HSEsol predicts that the point defect Au<sub>Pt</sub> (12-fold site) in CoPt<sub>2</sub> [P-62m] (1-in-18 replacement) has an electronic DOS in a window of about ±0.4 eV centered on the Fermi energy of 0.328 states/eV per atom, a DOS spin polarization near E<sub>F</sub> of -23.44 %, a total spin magnetic moment of the cell of 25.33 Bohr magnetons and a maximum atom-resolved spin moment of 2.471 Bohr magnetons.

DFT (PBEsol) predicts that Li<sub>2</sub>BaSiTe<sub>4</sub> [I-42m] has a Debye temperature Θ<sub>D</sub> from the average sound velocity of 184.8 K.

r2SCAN meta-GGA gives the point defect Fe<sub>Co</sub> (next to 12 Co) in RuRh<sub>2</sub>Co<sub>2</sub> [P3m1] (25% Fe-doped) an a of 2.669 Å, a c lattice constant of 20.81 Å, an avg. dopant–NN distance (12 neighbors) of 2.560 Å and a change in cell volume per atom of 1.089 %.

MACE-MPA-0 (machine-learned potential) predicts that Ir4SiGe [Pmn21] has a transverse elastic wave velocity in the polycrystal of 2.371 km s⁻¹ and a Debye temperature Θ<sub>D</sub> from the average sound velocity of 329.9 K.

HSE06 hybrid DFT predicts that the (11-20) surface of MgZn4S4Te [R3m] (5.9 Å film) has an ionization potential (IP) of 6.1 eV.

DFT (PBEsol) predicts that P substituting for N in V3Ga2N [P4132] (1 in 4) has an electronic DOS in a window of about ±0.4 eV centered on the Fermi energy of 0.663 states/eV per atom.

HSE06 hybrid DFT gives a (010)-oriented surface of SrScAgSeTe<sub>2</sub> [Cmcm] (t<sub>film</sub> = 14.1 Å) a calculated lowest direct band-gap energy E<sub>dir</sub> of 1.399 eV.

DFT (PBEsol) gives the point defect Nb<sub>Al</sub> in Cr3Si-type Mo<sub>3</sub>Al (25% Nb-doped) (remark: doubtful: differences from other cells or methods may come from unequal k-meshes, smearings or other settings) an electronic DOS in a window of about ±0.4 eV centered on the Fermi energy of 0.545 states/eV per atom.

DFT (PBEsol) gives the point defect La<sub>Ca</sub> in Ca<sub>2</sub>NbNi<sub>3</sub>As<sub>4</sub> [C222] (1-in-6 replacement) an electronic DOS in a window of about ±0.4 eV centered on the Fermi energy of 0.502 states/eV per atom.

r2SCAN meta-GGA predicts that Y3Sc3RhSi2 [P-62m] has an electronic DOS in a window of about ±0.4 eV centered on the Fermi energy of 1.028 states/eV per atom.

DFT (PBEsol) predicts that ScMo2In4 [I4/mmm] has a formation enthalpy of 0.0 eV/atom.

r2SCAN meta-GGA gives Sb substituting for Se in a sheet of In2S2Se (11.1% Sb) a maximum atom-resolved spin moment of 0.314 Bohr magnetons.

r2SCAN meta-GGA predicts that VNiGa [I4mm] has an atomic volume of 12 Å³/atom.

HSE06 hybrid DFT gives a (110)-oriented surface of Pd<sub>4</sub>AuSn [C2/m] (t<sub>film</sub> = 10.7 Å) (remark: doubtful: it includes the strain energy of another functional's geometry) a surface energy of 1.4 J/m^2.

r2SCAN+rVV10 predicts that LaCo<sub>2</sub>P<sub>2</sub> [P4/nmm] has an electronic DOS in a window of about ±0.2 eV centered on the Fermi energy of 0.509 states/eV per atom, a DOS spin polarization near E<sub>F</sub> of -4.78 % and a maximum atom-resolved spin moment of 0.949 Bohr magnetons. Measurements on LaCo2P2 (tetragonal ThCr2Si2-type, I4/mmm) find an ordered moment of 0.44 μB (for Co, neutron powder diffraction).

DFT-LDA gives the point defect Sn<sub>In</sub> in InAl<sub>3</sub>P<sub>4</sub> [P-4m2] (1-in-4 replacement) (remark: doubtful: it includes the strain energy of another functional's geometry) a ΔE<sub>sub</sub> of 1.2 eV.

r2SCAN meta-GGA gives the neutral point defect V<sub>Ge</sub> in Li<sub>4</sub>Sr<sub>3</sub>Ge<sub>2</sub>N<sub>6</sub> [C2/m] (45-atom simulation cell) a total spin magnetic moment of the cell of 3.966 Bohr magnetons and a maximum atom-resolved spin moment of 0.826 Bohr magnetons.

r2SCAN meta-GGA gives a (110)-oriented surface of Ti<sub>3</sub>Cu [P4/mmm] (t<sub>film</sub> = 6.1 Å) a surface energy of 2.0 J/m^2.

DFT (PBEsol) gives Ba5Ca [P4/mmm] a formation enthalpy of 0.0 eV/atom.

DFT (PBEsol) predicts that MnFe<sub>5</sub>Ni<sub>6</sub> [P4/mmm] has an a of 2.457 Å and a c lattice constant of 21.27 Å.

DFT-LDA gives a (010)-oriented surface of ScZrGe<sub>4</sub> [Amm2] (t<sub>film</sub> = 7.6 Å) an electronic DOS in a window of about ±0.2 eV centered on the Fermi energy of 0.713 states/eV per atom.

DFT (PBEsol) gives a (001)-oriented surface of Hf<sub>2</sub>Ni<sub>3</sub>Cu<sub>4</sub> [C2/m] (t<sub>film</sub> = 18.1 Å) a surface energy of 1.9 J/m^2.

r2SCAN meta-GGA predicts that Na4AgI5 [R-3m] has a calculated lowest direct band-gap energy E<sub>dir</sub> of 3.271 eV.

DFT-LDA predicts that Pb substituting for Al in Fe2AlB2 [P4/mbm] (1 in 6) has an electronic DOS in a window of about ±0.4 eV centered on the Fermi energy of 0.575 states/eV per atom, a DOS spin polarization near E<sub>F</sub> of -29.33 %, a total spin magnetic moment of the cell of 14.46 Bohr magnetons and a maximum atom-resolved spin moment of 1.256 Bohr magnetons.